According to PBEsol, scheelite hafnium germanate (under biaxial strain of +1.2% in the (001) plane) has an E_strained − E_unstrained of 4.379 meV per atom and a direction-averaged in-plane stress σ_ip (positive for tension) of 5.603 GPa.
According to PBEsol, MgCaRb2F6 [Fm-3m, no. 225] has an ε_s of 8.1.
According to PET-OMAD-S (machine-learned potential), AgSrP [P-6m2, no. 187] (remark: without LO-TO splitting) has a highest-frequency Γ mode without LO–TO splitting of 253 1/cm.
In experiments on PbHfO3 (perovskite, Pbam), the band gap is 3.4 eV (optical measurement). At the PBEsol level, lead hafnate (PbHfO3) [R-3, no. 148] shows a computed band gap E_g of 2.93 eV.
According to LDA, Bi2OS2 [P4/nmm] (+2.25% shear strain between [001] and [100]) has an E_strained − E_unstrained of 0.606 meV per atom and a shear stress σ_s of 0.408 GPa.
According to MACE-MPA-0 (machine-learned potential), V2BC [Amm2] has a ΔH_f of -0.52 eV atom⁻¹.
At the HSE06 level, In2OTe2 [I41md] shows a volume of 39.8 Å³ per atom.
Experimentally, unstrained ZnP2 (P41212) has a refractive index of 3.115 (single crystal, at 632.8 nm, along c, 293 K). At the EV93 level, red zinc diphosphide (ε_[001] = -2.25%, uniaxial) shows an average electronic part of the relative permittivity of 8.940 and a mean long-wavelength refractive index of 2.990.
According to HSE06, Sn2Li2KCsS4 [Cm, no. 8] has a computed band gap E_g of 1.97 eV.
According to PET-MAD-S 1.6 (machine-learned potential), Nb4C3 [C2/m] has a ΔH_f of -0.67 eV atom⁻¹.
At the r²SCAN level, CuZrMg2 [I4/mmm, no. 139] shows a ΔH_f of -0.08 eV atom⁻¹.
At the PBEsol level, InPd6V [P4/mmm, no. 123] shows a total magnetic moment per atom of 0.02 Bohr magnetons per atom.
According to PBEsol, BeCs4P2 [R-3m, no. 166] has a m_e* of 0.33 mₑ.
According to HSE06, MgGa2O4 [Cmcm] (on the lattice of MgAl2O4) has a computed band gap E_g of 5.82 eV.
At the PBEsol level, GaCd2AgSe4 [I-42m, no. 121] shows a compression modulus of 56 GPa.
According to GW (G₀W₀@PBE), Mg2RuH6 [Fm-3m] has a computed minimum direct band gap of 4.290 eV.
According to HISS, Cd6S2Te3Se [P1] has a volume of 30.2 Å³ per atom.
Experimentally, unstrained Ir3Fe (chengdeite, Pm-3m) has a density of 19.3 g/cm³ (X-ray density). At the PBEsol level, Ir3Fe [P4/mmm, no. 123] (under biaxial strain of +0.75% in the (001) plane) shows a unit-cell edge length c of 3.791 Å, a volumetric mass density of 19.48 g/cc, a mean nearest-neighbor separation of 2.665 Å, a minimum first-shell distance around Ir of 2.665 Å, a maximum first-shell Ir–neighbour separation r_max of 2.683 Å and a lattice strain perpendicular to the (001) planes of -0.630 %.
At the r²SCAN level, Ga5P3As2 [Imm2, no. 44] shows a volume of 21.2 Å³ per atom.
According to HSE06, AlPd2 [I4/mmm] (remark: without LO-TO splitting) has a highest-frequency Γ mode without LO–TO splitting of 308 1/cm.
At the HISS level, Cd6Se3Te2S [P31m] shows a volume of 29.8 Å³ per atom.
At the HSE06 level, PbRaSe2 [R-3m, no. 166] shows a computed band gap E_g of 2.12 eV.
At the rVV10 level, ScLuS2BrCl [Pmm2, no. 25] shows a modulus of rigidity (Hill average) of 20.28 GPa, a VRH-averaged elastic modulus E of 50.03 GPa and a ν_VRH of 0.234.
At the r²SCAN level, GeSi2 [I-4m2, no. 119] (ε_[001] = -1.2%, uniaxial) shows an E_strained − E_unstrained of 1.201 meV per atom and a longitudinal stress in uniaxial tension (+) or compression (−) of -1.474 GPa.